DFT results

Formula	Space group	Case	Theory	Remark	Result	expt.
MgAg3Ga3	-	(10-11)-oriented film, about 13 Å thick (on the ordered crystal's own axes), with Cu for the outermost Ag	HSE	-	calculated band gap 0.00 eV	-
orthorhombic Sc3S4	Cmmm, No. 65	P replacing S (P_S) (4-fold site), 25% P	HSE12s	-	near-Fermi-level density of states (DOS, window half-width ≈ 0.4 eV) 0.109 states/eV per atom	-
orthorhombic ZrCoSi	Pnma, No. 62	-	PET-OMat-S (machine-learned potential)	-	V/N 14.8 Å³/atom	-
YCr2O6	P-31m	(10-11) surface, 12.7 Å film	HSE	-	calculated band gap 1.56 eV	-
trigonal Mg3Au	P31m, No. 157	Ni replacing Au (Ni_Au), 1 in 18	HISS	-	near-Fermi-level density of states (DOS, window half-width ≈ 0.4 eV) 0.243 states/eV per atom	-
Pb2ClF5	I4mm	-	LDA	doubtful: it includes the strain energy of another functional's geometry	energy of mixing ΔE_mix (reference states: PbF3 and PbCl3, both in space group Fm-3m) -9.887 meV per atom	-
monoclinic PbHfO3	C2/m, No. 12	(110) surface plane, 14.9 Å film	PET-MAD-S 1.6 (machine-learned potential)	-	γ_surf 0.63 J/m2	-
tetragonal Sr2MgGa7	P-4m2, No. 115	neutral Ga vacancy (V_Ga) (site 4 of 5), 30-atom cell	GGA-PBEsol	doubtful: it relaxed to a cell whose proportions differ from the given one's by over 8%	near-Fermi-level density of states (DOS, window half-width ≈ 0.4 eV) 0.330 states/eV per atom	-
Sc2ZrZn	-	(110)-oriented film, about 9 Å thick (on the ordered crystal's own axes), with Al for the outermost Sc	r²SCAN	-	workfunction 3.72 eV	-
tetragonal MnCoTe2	P-4m2, No. 115	nanosheet, 2 layers	rVV10	doubtful	near-Fermi-level density of states (DOS, window half-width ≈ 0.2 eV) 0.846 states/eV per atom; spin polarization near the Fermi level 35.17 %; maximum site-projected spin moment 3.130 μB	-
hexagonal Nb3Te4	P6_3/m, No. 176	Se replacing Te (Se_Te) (6-fold site), 1 in 16	r²SCAN	-	near-Fermi-level density of states (DOS, window half-width ≈ 0.4 eV) 0.399 states/eV per atom	-
tetragonal Ir	I4/mmm, No. 139	Nb on a lattice site (Nb_Ir), 1 in 36	HSE	-	substitutional energy -2.53 eV	-
AgAuCl4	-	neutral Cl vacancy (V_Cl) (2-fold site) in a sheet, 36-atom cell, from the pure elements	r²SCAN+D3(BJ)-ATM	doubtful: it includes the strain energy of another functional's geometry	energy of formation 1.72 eV	-
Al2PAs	I-42d	(110) surface, 9.8 Å film	LDA	-	CBM depth below vacuum 4.82 eV	-
hexagonal Ba3MnN3	P6_3/m, No. 176	(0001) surface plane, 10.9 Å film	r²SCAN+rVV10	-	near-Fermi-level density of states (DOS, window half-width ≈ 0.2 eV) 0.409 states/eV per atom; spin polarization near the Fermi level 99.35 %; maximum site-projected spin moment 1.306 μB	-
monoclinic BaBiO3	C2/m, No. 12	W replacing Bi (W_Bi) (site 2 of 2), 1 in 6	optB86b-vdW	doubtful: it includes the strain energy of another functional's geometry	substitutional energy -5.34 eV	-
cubic Fe3Ge	Fm-3m, No. 225	Pt replacing Fe (Pt_Fe) (next to 8 Fe), 4.17% Pt	GGA-PBEsol	-	near-Fermi-level density of states (DOS, window half-width ≈ 0.4 eV) 0.910 states/eV per atom; spin polarization near the Fermi level -1.05 %; net magnetic moment of the simulation cell (spin only) 39.02 μB; maximum site-projected spin moment 2.558 μB	-
rhombohedral V4Mo3	R-3m, No. 166	(0001) surface plane, 18.6 Å film	rMS-RPBEl	doubtful: it includes the strain energy of another functional's geometry	γ_surf 3.11 J/m2	-
orthorhombic ZrTiTaGe2	Cmmm, No. 65	-	HSE	-	near-Fermi-level density of states (DOS, window half-width ≈ 0.4 eV) 0.358 states/eV per atom; shear modulus (VRH average) 101.8 GPa; Young's modulus (Voigt–Reuss–Hill average) 253.0 GPa; energy of mixing ΔE_mix (reference states: Ti2TaGe2 and Zr2TaGe2, both in space group P4/mbm) 24.00 meV per atom; ν_H 0.243; polycrystalline longitudinal sound velocity 5.760 km s⁻¹	-
La2C2N4ClF	Pm	-	PET-MAD-S 1.6 (machine-learned potential)	-	bulk modulus B 75 GPa	-
rhombohedral Hf2GaN	R3m, No. 160	-	GGA-PBEsol	-	lowest zone-centre optic mode frequency (negative when imaginary) 106.0 cm-1	-
gamma-Sr2GeSe4	-	-	r²SCAN	-	a-axis lattice constant 10.36 Å; lattice parameter b 10.67 Å; lattice constant c 7.466 Å; mass density 4.536 g/cm³; average distance from each atom to its closest neighbor 2.558 Å; avg. distance from Sr to its 8 NNs 3.306 Å	a = 10.284, b = 10.543, c = 7.411 Å (diffraction, on the paper's own axes), density 4.66 g/cm³ (orthorhombic, calculated from lattice parameters)
Pb3Sn2Se2Te3	R3m	-	TM	doubtful: it includes the strain energy of another functional's geometry	E_f -0.41 eV per atom	-
wurtzite-derived MgGeN2	-	W replacing Mg (W_Mg), 1 in 8	r²SCAN+D3(BJ)	doubtful: differences from other cells or methods may come from unequal k-meshes, smearings or other settings	maximum site-projected spin moment 0.887 μB	-
hexagonal Mn2Ge	P6_3/mmc, No. 194	As replacing Ge (As_Ge), 8.33% As	optB86b-vdW	-	near-Fermi-level density of states (DOS, window half-width ≈ 0.4 eV) 0.996 states/eV per atom; spin polarization near the Fermi level -10.73 %; net magnetic moment of the simulation cell (spin only) 45.99 μB; maximum site-projected spin moment 2.050 μB	-
rhombohedral CaZn2TeO6	R3, No. 146	-	TASK	-	calculated band gap 3.37 eV	-
tetragonal Al2SnTe	I-42d, No. 122	-	TASK	-	average electron effective mass 0.35 m₀	-
AgInSSe	I212121	Hg substituting for In, 1 in 8	GGA-PBEsol	-	calculated energy of the lowest unoccupied state relative to the highest occupied state 0.000 eV	-
orthorhombic Sc2InF7	Cmmm, No. 65	-	HSE	-	a-axis lattice constant 6.554 Å; lattice parameter b 10.88 Å; lattice constant c 4.072 Å	-
monoclinic CaEuPBr	P2/m, No. 10	-	MACE-MPA-0 (machine-learned potential)	-	shear modulus (VRH average) 23.19 GPa; Young's modulus (Voigt–Reuss–Hill average) 58.18 GPa; max. Γ phonon freq. (computed cell) 263.2 cm-1; energy of mixing ΔE_mix (reference states: Eu2PBr and Ca2PBr, both in space group R-3m) 7.616 meV per atom; ν_H 0.254; polycrystalline longitudinal sound velocity 4.022 km s⁻¹	-
rhombohedral Cr3N2	R-3c, No. 167	(0001) surface plane, 4.7 Å film	HSE	doubtful: it includes the strain energy of another functional's geometry	γ_surf 1.83 J/m2	-
monoclinic Ir3Se2Te4	C2/m, No. 12	(110) surface plane, 7.7 Å film	GGA-PBEsol	-	workfunction 5.02 eV	-